Computed values

PBEsol run on PtHg2 (P4/mmm), [110] axis strained by +3%, remaining dimensions unchanged finished: calculated band gap Eg = 0.00 eV
vdW-DF run on AlBAs2 (P-3m1) finished: calculated band gap Eg = 0.00 eV
PBEsol run on α-Si3N4 (P31c), -0.5% biaxial strain in the (10-10) plane finished: calculated band gap Eg = 4.50 eV [lab value: unstrained Si3N4 (P31c): optical gap = 5.6 eV (powder, diffuse reflectance edge)]
r2SCAN run on YScIn2Al2N6 (P3m1) finished: calculated band gap Eg = 1.91 eV
HSEsol run on VNbSe4 (P2_1/c), FM ordering finished: calculated band gap Eg = 0.00 eV
HSE06@PBE run on HfSSe, sheet finished: calculated band gap Eg = 1.56 eV
HSE06 run on Hg3Zn3SeTe5 (P3m1), +1% biaxial strain in the (0001) plane finished: calculated band gap Eg = 0.55 eV
HSE06@PBE run on Al2O3 (alumina) (C2/m), lattice parameters set to Ga2O3 values finished: calculated band gap Eg = 5.48 eV [lab value: unstrained Al2O3 (θ, C2/m): band gap = 7.4 eV]
r2SCAN run on NbWS2Te2 (P-6m2), (0001) biaxial strain, ε = -3.6% finished: calculated band gap Eg = 0.00 eV
PBEsol run on AgPd3Zn4 (R-3m) finished: calculated band gap Eg = 0.00 eV
PW91 run on ordered GaSe0.5S0.5, sheet finished: calculated band gap Eg = 1.96 eV
HSE06@PBE run on ordered Si0.5Ge0.5O2 (P1), P1 site ordering, fraction of unlike pairs = 50% finished: calculated band gap Eg = 6.08 eV
B3LYP run on Na2La2Si3O10 (I4/mmm), (001) biaxial strain, ε = -2.4% finished: calculated band gap Eg = 4.28 eV
PBE0 run on PbGeP2 (P3m1), -1.2% biaxial strain in the (0001) plane finished: calculated band gap Eg = 1.22 eV
LDA run on CoCdSb2S2 (Pm), -2% biaxial strain in the (001) plane finished: calculated band gap Eg = 0.00 eV
PBE run on rutile germanium dioxide (P4_2/mnm), -1.5% [001] uniaxial strain finished: calculated band gap Eg = 1.79 eV [lab value: unstrained GeO2 (rutile, P42/mnm): band gap = 4.68 eV (10 K, optical absorption)]
GW (G0W0 from PBE) run on SnGe3Se4 (Pm) finished: calculated band gap Eg = 0.83 eV
PBEsol run on Li2VSe2 (P-4m2), spins ferromagnetic finished: calculated band gap Eg = 0.00 eV
GW (G0W0 from PBE) run on 2H-tungsten diselenide, at 1.5 GPa finished: calculated band gap Eg = 1.12 eV [lab value: WSe2 (P63/mmc) at ambient pressure: band gap = 1.22 eV (indirect)]
GFN1-xTB (tight binding) run on Ge5Si (Imm2), +1.5% biaxial strain in the (001) plane finished: calculated band gap Eg = 0.17 eV
GFN1-xTB (tight binding) run on Ge2Si (I-4m2), (001) biaxial strain, ε = +1% finished: calculated band gap Eg = 0.27 eV
r2SCAN run on Pd6AlBi (P4/mmm) finished: calculated band gap Eg = 0.00 eV
PBE run on Ti2ZrSnO8 (I-4), -2.4% [001] uniaxial strain finished: calculated band gap Eg = 2.31 eV
TPSS run on CsGaOTe (Pmm2) finished: calculated band gap Eg = 0.00 eV
PBEsol run on pyrochlore silver tantalate (Fd-3m) finished: calculated band gap Eg = 0.87 eV
HSE06@PBE run on GeZr2O6 (C222) finished: calculated band gap Eg = 6.25 eV
HSE06 run on Pb2HfTiO6 (P4mm) finished: calculated band gap Eg = 3.74 eV
HSE06@PBE run on RbNaO (P4/nmm) finished: calculated band gap Eg = 2.18 eV
rSCAN run on ordered Ta0.5Nb0.5N (Fdd2) finished: calculated band gap Eg = 0.00 eV
r2SCAN+D3(BJ) run on PbSiC2 (P6_3mc) finished: calculated band gap Eg = 0.88 eV
HSE06@PBE run on CsKCdSe2 (P-4m2), lattice parameters set to CsKMgSe2 values finished: calculated band gap Eg = 1.87 eV
HSE06@PBE run on ordered GaTe0.5Se0.5 (P-6m2), P-6m2 site ordering, fraction of unlike pairs = 5% finished: calculated band gap Eg = 0.91 eV [lab value: GaTe0.5Se0.5 (alloy, monoclinic, C2/m): band gap = 1.8 eV (nanostructure, photoluminescence)]